crystal  symmetry  case  experimental value  method  remark  result
rhombohedral Au1 K5 P2  R-3m  -  -  HSE  -  calculated direct gap Eg,dir 1.890 eV; isotropic shear modulus μ (Hill approximation) 9.16 GPa; aggregate Young's modulus Y (VRH) 24.12 GPa; elastic constant C11 38.25 GPa; elastic constant C12 18.82 GPa; elastic constant C13 7.06 GPa
tetragonal Ca1 Cr1 Mn1 P2  I-4m2  -  -  PET-OMat-S (machine-learned potential)  -  isotropic shear modulus μ (Hill approximation) 53.34 GPa; aggregate Young's modulus Y (VRH) 121.1 GPa; elastic constant C11 163.2 GPa; elastic constant C12 54.37 GPa; elastic constant C13 31.72 GPa; elastic constant C33 45.11 GPa
orthorhombic Cu2 Gd1  Imma  -  -  vdW-DF2  -  calculated E_gap 0.00 eV
Ta3TiW2C3  P3m1  -  -  WC  doubtful: it includes the strain energy of another functional's geometry  E_f -0.52 eV per atom
orthorhombic ordered Cd0.5Zn0.5PbO2  Imm2  under an applied pressure of 5 GPa  -  HSEsol  -  calculated E_gap 2.04 eV
orthorhombic Al4 As1 N2 P1  Pmm2  -  -  rev-vdW-DF2  -  E_f -0.33 eV per atom
tetragonal Pd2 Sn1 U2  P4/mbm  -  -  GGA-PBEsol  -  average volume per atom 21.1 Å³ per atom
L10 PtFe  P4/mmm  +1.6% equibiaxial strain in (001), other strain components zero  PtFe (P4/mmm): ordered moment 2.8 μB (for Fe, by neutron diffraction, on a bulk sample)  optB88-vdW  not the ground state  electronic DOS in a window of about ±0.4 eV centered on the Fermi energy 1.346 states/eV per atom; highest spin moment of any atom 2.956 Bohr magnetons